half-Heusler TiNiSn: theory against experiment

### Young's modulus
| source | value | notes |
|---|---|---|
| rSCAN | 194.7 GPa | calculated |
| PBE0 | 199 GPa | calculated |
| LAK | 192 GPa | calculated |
| HSEsol | 208 GPa | calculated |
| PBEsol | 188.3 GPa | calculated |
| RPBE | 164 GPa | calculated |
| LDA | 200 GPa | calculated |
| optB88-vdW | 171 GPa | calculated |
| BEEF-vdW | 165 GPa | calculated |
| HSE06 | 195 GPa | calculated |
| HSE06+D3 | 218 GPa | calculated |
| PBE | 172.6 GPa | calculated |
| rVV10 | 167 GPa | calculated |
| r²SCAN+D3 | 201 GPa | calculated |
| expt. | 171.6 GPa | half-Heusler, polycrystal, hot-pressed, RUS |

### Lattice thermal conductivity at 300 K
| source | value | notes |
|---|---|---|
| r2SCAN | 18 W/(m K) | calculated |
| Boltzmann equation in r²SCAN+rVV10 | 18.6 W/(m K) | calculated |
| PBEsol | 17.01 W/(m K) | calculated |
| PET-OMat-S (machine-learned potential) | 14.28 W/(m K) | calculated |
| Boltzmann equation in the hybrid HSE06, by the Boltzmann equation in HSE06 | 17.89 W/(m K) | calculated |
| Boltzmann equation in r²SCAN | 17.69 W/(m K) | calculated |
| expt. | 9 W/(m K) | thermal conductivity, half-Heusler, 298 K, approximate value, without excess Ni |
| expt. | 6.9 W/(m K) | thermal conductivity, half-Heusler, 298 K, lattice part, as cast, electronic part subtracted by Wiedemann-Franz |

### Electron mass
| source | value | notes |
|---|---|---|
| LAK | 0.808 m_e | calculated |
| PBE | 0.76 m_e | calculated |
| MS2 | 0.69 m_e | calculated |
| r2SCAN | 0.784 m_e | calculated |
| PBEsol | 0.735 m_e | calculated |
| HSE06 with spin-orbit coupling where it matters, over all directions | 0.6 m_e | calculated |
| WC | 0.764 m_e | calculated |
| expt. | 1.9 m_e | half-Heusler, polycrystal, 1.3e+19 carriers per cm³, 298 K, density-of-states, derived from Seebeck coefficient and carrier density, minor Ti6Sn5 and Sn phases, Seebeck and Hall |

### Bulk modulus
| source | value | notes |
|---|---|---|
| r²SCAN, Reuss's bound at 300 K | 133 GPa | calculated |
| PBEsol | 138.2 GPa | calculated |
| AM05 | 139 GPa | calculated |
| vdW-DF-cx | 137 GPa | calculated |
| PBE | 124.7 GPa | calculated |
| r²SCAN0 | 150 GPa | calculated |
| PBE0 | 143 GPa | calculated |
| r2SCAN | 137 GPa | calculated |
| LDA | 150 GPa | calculated |
| SevenNet-0+D3(BJ) (machine-learned potential) | 126.8 GPa | calculated |
| SevenNet-0 (machine-learned potential) | 123.2 GPa | calculated |
| PET-OMAD, Reuss's bound at 300 K, on a structure that the potential relaxed and DFT didn't | 123 GPa | calculated |
| PBEsol, Reuss's bound at 300 K, on the crystal relaxed again in that | 134 GPa | calculated |
| optB88-vdW | 126 GPa | calculated |
| expt. | 124.9 GPa | - |

### Thermal expansion at 300 K
| source | value | notes |
|---|---|---|
| PET-OMAD-S (machine-learned potential) | 9.024 10⁻⁶/K | calculated |
| PBEsol | 8.464 10⁻⁶/K | calculated |
| expt. | 10.3 10⁻⁶/K | cubic half-Heusler, 295 K, temperature-dependent powder X-ray diffraction |

### Poisson's ratio
| source | value | notes |
|---|---|---|
| rev-vdW-DF2 | 0.273 | calculated |
| PBEsol | 0.273 | calculated |
| RPBE | 0.265 | calculated |
| B3LYP | 0.273 | calculated |
| HSE06 | 0.269 | calculated |
| r²SCANh | 0.265 | calculated |
| r2SCAN | 0.265 | calculated |
| rSCAN | 0.265 | calculated |
| vdW-DF2 | 0.277 | calculated |
| HSE06+D3 | 0.269 | calculated |
| LDA | 0.278 | calculated |
| SevenNet-0+D3(BJ) (machine-learned potential) | 0.394 | calculated |
| optB88-vdW | 0.274 | calculated |
| PBE0 | 0.268 | calculated |
| expt. | 0.271 | half-Heusler, polycrystal, hot-pressed |